r²SCAN gives Cd₂Pb₄Se₃S₃ (P1, #1) a volume of 26.3 Å³ per atom.
rev-vdW-DF2 predicts that ordered TaTe₁.₇₅S₀.₂₅ (Pm, #6) (ε_biax = +4.5% in the (001) plane) (remark: doubtful: this method may have relaxed the cell to another structure than the given one) has a volume of 27.1 Å³ per atom.
r²SCAN gives MoNi7 (P-6m2) (+1% biaxial strain in the (0001) plane) a volume of 11.1 Å³ per atom.
HSE06 gives SrMg₅Sn₂O (Cm, #8) a volume of 21.8 Å³ per atom.
PBEsol gives Zr4Ni4Si3Ge (Pm) a volume of 14.7 Å³ per atom.
PBE+U gives Na₆CrNi₅O₁₂ (P1̄, #2) a volume of 10.3 Å³ per atom.
EAM (force field) gives A15 Ta3Au (Pm-3n) (-2.4% uniaxial strain along [110]) a volume of 18.8 Å³ per atom. When unstrained Ta3Au (Pm-3n) is measured, the volume is 17.78 Å³/atom (diffraction).
PBEsol predicts that Ti2Fe2Ir4CoNi3Ga4 (Fmm2) has a volume of 12.8 Å³ per atom.
PET-OMAD-S (machine-learned potential) gives IrCu₂Al₄ (Cmmm, #65) (pressure: 4.5 GPa) a volume of 13.8 Å³ per atom.
HSE06+D3(BJ) gives C20H14N2S6 (P21/c) (at 4.5 GPa) a volume of 9.6 Å³ per atom. When C20H14N2S6 (P21/c) at ambient pressure is measured, the volume is 12.11 Å³/atom (271 K, diffraction).
r2SCAN+D3(BJ) predicts that SbTeSe₄ (C2/m, #12) has a volume of 27.0 Å³ per atom.
SevenNet-l3i5 (machine-learned potential) gives Sc₂W₂BC₂ (P1, #1) (ε_biax = -1.6% in the (001) plane) a volume of 13.2 Å³ per atom.
AM05 predicts that In₄P₂BiSb (Pmm2, #25) has a volume of 30.7 Å³ per atom.
PBEsol predicts that CaLaPTe (R3m) has a volume of 28.9 Å³ per atom.
PBEsol predicts that AgAlSiO₄ (I4̄, #82) has a volume of 13.4 Å³ per atom.
PBEsol gives UMn₂Ge₂ (I4/mmm, #139) (ε_biax = +1.2% in the (001) plane) a volume of 16.0 Å³ per atom. In the lab, unstrained UMn2Ge2 (I4/mmm) shows a volume of 17.12 Å³/atom (diffraction).
MEAM (force field) gives Mn₅Fe (Cm, #8) (ε_biax = -1.6% in the (100) plane) a volume of 12.2 Å³ per atom.
vdW-DF-cx predicts that Pb₃HgTe₄ (P4/mmm, #123) (pressure: 2 GPa) has a volume of 31.4 Å³ per atom.
LDA gives SbSeI (antimony selenide iodide) (Pnma, #62) a volume of 29.5 Å³ per atom. Experiment gives it a volume of 31.15 Å³/atom (diffraction).
r²SCAN gives ordered Zr₀.₇₅Ti₀.₂₅O₂ (I4̄2m, #121) a volume of 11.1 Å³ per atom.
PET-OMat-S (machine-learned potential) predicts that MgW₅Se₈ (F4̄3m, #216) has a volume of 21.8 Å³ per atom.
SOGGA11 gives Hf₃Zr₂TaN₆ (P3m1, #156) a volume of 11.5 Å³ per atom.
PET-OMAD-S (machine-learned potential) predicts that Cu₃AgZn₂Si₂Te₈ (C2, #5) has a volume of 26.9 Å³ per atom.
PET-OMat-S (machine-learned potential) predicts that rock-salt aluminium antimonide (Fm3̄m, #225) has a volume of 23.7 Å³ per atom. In the lab, AlSb (F-43m) shows a volume of 28.86 Å³/atom (diffraction).
MS0 predicts that Fe₃Ni (P4/mmm, #123) has a volume of 11.4 Å³ per atom.
HSE06 predicts that VCoGe₂ (P4/nmm, #129) has a volume of 13.3 Å³ per atom.
PBEsol+U predicts that EuCuTeF (P4/nmm, #129) has a volume of 19.7 Å³ per atom.
OFR2 gives Ir2Rh3Ag (P3m1) a volume of 14.3 Å³ per atom.
CHGNet 0.3.0 (machine-learned potential) predicts that orthorhombic ZnSiN2 (Pna21) has a volume of 10.6 Å³ per atom.
PBEsol+U predicts that Cs2UO4 (Cmmm) has a volume of 26.2 Å³ per atom.
PBEsol gives LaLi₃Al₂ (P6/mmm, #191) a volume of 20.5 Å³ per atom.
rVV10 predicts that C₄MnNS₅ (C2/c, #15) (pressure: 2 GPa) has a volume of 19.3 Å³ per atom.